crystal & space group & system & functional & remark & highest optical phonon frequency at Γ [1/cm] & experiment \\
\hline
Na2Mn2AsBi & P4mm & - & MACE-MPA-0 (machine-learned potential) & without LO-TO splitting & 191 & - \\
wurtzite InSb & - & under biaxial strain of -0.5% in the (0001) plane & PBEsol & without LO-TO splitting & 177 & unstrained InSb (zinc blende, F-43m): highest zone-centre phonon = 180 cm⁻¹ (Raman spectroscopy) \\
TaWMoN3 & R3 & - & SevenNet-0 (machine-learned potential) & without LO-TO splitting & 446 & - \\
hexagonal Al1 N2 Sc1 & P$\bar{6}$m2, #187 & under +1.5% shear between [1$\bar{1}$00] and [0001] & LDA & without LO-TO splitting & 685 & - \\
TiO$_{2}$ (anatase) & - & - & PBE & without LO-TO splitting & 603 & highest zone-centre phonon = 639 cm⁻¹ (anatase, powder, Raman) \\
FeCo & Pm-3m & - & MACE-MPA-0 (machine-learned potential) & without LO-TO splitting & 223 & - \\
wurtzite GaSb & - & - & r2SCAN & without LO-TO splitting & 225 & GaSb (zinc blende, F-43m): highest zone-centre phonon = 225.6 cm⁻¹ (Raman scattering) \\
S1 Se1 Sn1 & - & two-dimensional (2D) nanosheet & PET-OMAD-S (machine-learned potential) & without LO-TO splitting & 336 & - \\